Simulation summary

With DFT (PBEsol), we obtain for YRh2 in Fd-3m a resistivity at 300 K of 24.6 μΩ cm.
With r2SCAN meta-GGA, we obtain for LaSiH in #63 a resistivity at 300 K of 34.2 μΩ cm.
Calculations on Bi2InLa in #63 with DFT (PBEsol) yield a resistivity at 300 K of 31.6 μΩ cm.
With DFT (PBEsol), we obtain for Tc4LuP2 in #65 a resistivity at 300 K of 24.5 μΩ cm.
Calculations on GaRuTcW in #216 with DFT (PBEsol) yield a resistivity at 300 K of 20.8 μΩ cm.
With r2SCAN meta-GGA, we obtain for ZrThB4 in #191 a resistivity at 300 K of 8.2 μΩ cm.
Calculations on Pd2Ga3 in P-3m1 with r2SCAN meta-GGA yield a resistivity at 300 K of 18.0 μΩ cm.
Calculations on PtSr2 in #166 with DFT (PBEsol) yield a resistivity at 300 K of 21.5 μΩ cm.
Calculations on InRuY2 in #123 with r2SCAN meta-GGA yield a resistivity at 300 K of 19.3 μΩ cm.
With DFT (PBEsol), we obtain for Hf2InC MAX phase in P63/mmc a resistivity at 300 K of 12.3 μΩ cm. Experiment gives Hf2InC (P63/mmc) a resistivity of 20 μΩ cm (polycrystal, 295 K).
With DFT (PBEsol), we obtain for Zn3Cu2Ca in #191 a resistivity at 300 K of 8.9 μΩ cm.
With r2SCAN meta-GGA, we obtain for Ru2LaGe2 in #139 a resistivity at 300 K of 19.4 μΩ cm.
Calculations on BaAuSi in P63/mmc with DFT (PBEsol) yield a resistivity at 300 K of 36.2 μΩ cm.
With r2SCAN meta-GGA, we obtain for Al2OsTc in #123 a resistivity at 300 K of 22.9 μΩ cm.
Calculations on Os3Ti2Hf in #123 with DFT (PBEsol) yield a resistivity at 300 K of 4.5 μΩ cm.
With r2SCAN meta-GGA, we obtain for Mg3La in #225 a resistivity at 300 K of 20.2 μΩ cm.